Calculated properties

According to HISS, a neutral Pt vacancy (next to 3 Al, 5 Cu and 3 Pt) in Pt4Cu3Al3 in P1 (30-atom cell) has a density of states within about 0.4 eV of the Fermi energy of 0.281 states/eV per atom.
At the DFT (PBEsol) level, Mn₂Pd₃ in I4/mmm (remark: not the ground state) shows a net magnetic moment μ of 1.78 μB/atom.
According to HLE16, cubic Mg₂Ge has a theoretical largest energy gap near the Fermi level of 0.711 eV and a theoretical HOMO-LUMO energy gap ΔEHL of 0.711 eV. When it is measured, the band gap is 0.55 eV (polycrystal, thermal gap, extrapolated to 0 K).
At the DFT (PBEsol) level, a (101̄0) slab of CaCuBi in P6̄2m (18.6 Å film) shows an electron work function of 2.52 eV.
At the r2SCAN meta-GGA level, a (010) slab of ordered NaCl₀.₈Br₀.₂ in C2/m (6.0 Å film) shows a theoretical minimum direct band gap of 4.628 eV.
At the DFT (PBEsol) level, a Hg_{Ga} center in RuIr₆Ga in P4/mmm (1 in 4) shows a substitution energy E_sub of 2.32 eV.
At the WC level, ordered Sr₀.₅Ca₀.₅SeS in Pnc2 (remark: doubtful: it includes the strain energy of another functional's geometry) shows a mixing energy relative to SrCaSe₄ and SrCaS₄ in the P4/nbm structure of 14.62 meV atom⁻¹.
At the HSE06 hybrid DFT level, As substituting for P in InAl3N3P in Pm (1 in 4) shows a theoretical largest energy gap near the Fermi level of 0.444 eV and a theoretical HOMO-LUMO energy gap ΔEHL of 0.444 eV.
At the mBEEF level, MgZnSiO₄ in P2/m shows an electron effective mass of 0.38 m_e.
At the r2SCAN meta-GGA level, a (110) slab of BaCuAs in I4₁md (7.8 Å film) shows a theoretical band-gap energy of 0.62 eV.
At the HSE06 hybrid DFT level, a (010) slab of Mo₂Si₃C₅ in Imm2 (15.3 Å film) shows a theoretical band-gap energy of 0.00 eV.
According to r2SCAN meta-GGA, Nb₃Mo₉S₆As₂Se₁₆ in P31m (close pair) (remark: doubtful: it includes the strain energy of another functional's geometry) has an energy change ΔE on forming the pair from isolated defects of -0.074 eV.
At the HSE06 hybrid DFT level, a Nᵢ⁰ center in Ni₈Al in I4/mmm (27-atom cell) shows a total spin moment ms of the cell of 16.84 μB and a largest single-site spin moment (m_max) of 0.966 μB.
At the PET-MAD-S 1.6 (machine-learned potential) level, In substituting for Ga in Ca5GaGe2 in I4/mcm (1 in 4) shows a substitution energy E_sub of -0.35 eV.
At the HSE06 hybrid DFT level, a (101) slab of Ca₂Rh in I4/mcm (11.5 Å film) (remark: doubtful: it includes the strain energy of another functional's geometry) shows a specific surface energy of 0.70 J/m^2.
According to HSE06 hybrid DFT, a (010) slab of Ru₃NiAl₆ in Amm2 (4.3 Å film) has an electron work function of 4.64 eV.
At the DD-RSH-CAM level, BeAg2SnSe4 in I-4 shows a theoretical largest energy gap near the Fermi level of 1.725 eV and a theoretical HOMO-LUMO energy gap ΔEHL of 1.725 eV.
At the WC level, a (110) slab of CoCu₃Al₄ in P4/mmm (10.3 Å film) (remark: doubtful) shows an electron work function of 4.55 eV.
At the r²SCAN+rVV10 level, the (001) surface of Sc2CoSiGe in C2/m (8.3 Å film) shows a density of states within about 0.2 eV of the Fermi energy of 0.516 states/eV per atom.
According to DFT-LDA, a neutral Si vacancy in Ge4Si in I41/amd (50-atom cell) has a largest single-site spin moment (m_max) of 0.000 μB.
According to r2SCAN meta-GGA, a neutral W-on-Rh antisite in Mg3WRh4 in I4/mmm (32-atom cell, from the pure elements) has an E_f of 3.00 eV.
According to HSE06 hybrid DFT, a Co_{In}⁰ center (8-fold site) in CoAuIn₃ in P3m1 (30-atom cell) has a spin polarization around the Fermi energy of -27.69 %, a total spin moment ms of the cell of 8.527 μB and a largest single-site spin moment (m_max) of 1.998 μB.
At the MACE-MPA-0 (machine-learned potential) level, the (110) surface of ZrCoNiSn in F-43m (8.8 Å film) shows a specific surface energy of 1.36 J/m^2.
According to r²SCAN+rVV10, SrNi₄O₈ in R3̄m has a largest single-site spin moment (m_max) of 1.685 μB.
According to DFT-LDA, a (112̄0) slab of δ-Pd₂Al₃ (6.3 Å film) has an electron work function of 4.82 eV.
At the r2SCAN meta-GGA level, Bi substituting for Te (site 2 of 3) in Cd8Se3Te5 in Cm (1 in 10) shows an a-axis length of 8.946 angstrom, a unit-cell edge length b of 18.16 angstrom, a c of 7.855 angstrom, an average nearest-neighbor distance at the 4-coordinate dopant site of 2.851 angstrom and a relative variation of the volume per atom of 0.328 %.
At the r2SCAN meta-GGA level, delafossite ScCuO2 in R-3m shows an a-axis length of 3.224 angstrom and a c of 17.10 angstrom. Experiment gives it a = 3.216, c = 17.089 Å (3-layer polytype, diffraction).
At the HSE12s level, a (001) slab of Pt₃Sn₄ in C2/m (10.8 Å film) shows a theoretical band-gap energy of 0.00 eV.
According to HSE06 hybrid DFT, Ni₂AuIn in I4̄m2 has a theoretical band-gap energy of 0.00 eV.
At the r²SCAN+D3(BJ) level, a (001) slab of Ga₂GeO₅ in Cmcm (14.4 Å film) (remark: doubtful: it includes the strain energy of another functional's geometry) shows a specific surface energy of 1.44 J/m^2.
At the DFT (PBEsol) level, a Sb_{Ti} center in TiCr₂ in Fd3̄m (1 in 8) shows a substitution energy E_sub of 0.51 eV.
At the HSE06 hybrid DFT level, an In_{Mg} center (next to 8 Mg and 4 Sc) in Mg₅Sc₄ in I4/mmm (5% In) shows a density of states within about 0.4 eV of the Fermi energy of 0.654 states/eV per atom.